Computed values

compound & symmetry & system & method & result & expt. \\
\hline
AsBi3Se3 & R3m, #160 & (11-20) facet & r2SCAN meta-GGA & workfunction 4.56 eV & - \\
AlGe2La2 & Immm, #71 & - & r2SCAN+rVV10 & magnetization M 0.12 μ_B/atom & - \\
Ba2Li2Se3 & R-3m, #166 & - & r2SCAN+rVV10 & formation enthalpy -1.94 eV/atom & - \\
LiMgO4P & Pnma, #62 & - & HSE06 hybrid DFT & calculated min. direct gap 7.64 eV & - \\
Cr4O32P8SbSn3 & Cm, #8 & - & r2SCAN+U & formation enthalpy -2.24 eV/atom & - \\
HgMg3Te4 & P-43m, #215 & substitutional Li on the Mg site & the study of a defect (r2SCAN+rVV10, along one configuration coordinate) & full width at half-maximum (FWHM) of the defect-related PL band at 300 K 0.38 eV; total Huang-Rhys (HR) factor of the defect centre 20.9 & - \\
Cu2ZnSiS4 & Pc & - & r2SCAN meta-GGA & calculated bandgap energy 2.14 eV & Cu2ZnSiS4 (wurtz-stannite, Pmn21): band gap = 2.99 eV (indirect, E perpendicular to c, extrapolated to 0 K) \\
Br16Cl8Mo7Se & Cm, #8 & - & r2SCAN+U+rVV10 & V/N 28.9 Å³ per atom & - \\
K2O7SrTa2 & I4/mmm, #139 & - & r2SCAN meta-GGA & magnetization M 0.00 μ_B/atom & - \\
In17Mo3O36Sb & P1, #1 & - & HSE06 hybrid DFT & calculated band gap in the presence of spin-orbit coupling 2.00 eV; density 6.90 g/cm3; formation energy ΔE_cp relative to the most competing phases 47 meV atom⁻¹ & - \\
Sr2ZnTeO6 & P21/c & - & HSE06 hybrid DFT & calculated bandgap energy 3.50 eV & Sr2ZnTeO6 (C2/m): band gap = 4.14 eV (powder, 298 K, diffuse reflectance) \\
In3GaSb4 & I-42m & - & r2SCAN+rVV10 & V/N 33.0 Å³ per atom & - \\
AlHf2Nb & Cmcm, #63 & (010) facet & r2SCAN meta-GGA & γ_surf 2.09 J/m² & - \\
Hf2Ge & I4/mcm & (001) surface & r2SCAN+rVV10 & γ_surf 2.45 J/m² & - \\
B3Pd16 & C2/c, #15 & (001) facet & RPBE & γ_surf 1.21 J/m² & - \\
NiPdSi2 & P2_1/m, #11 & (001) facet, treated as non-magnetic & r2SCAN meta-GGA & γ_surf 1.53 J/m² & - \\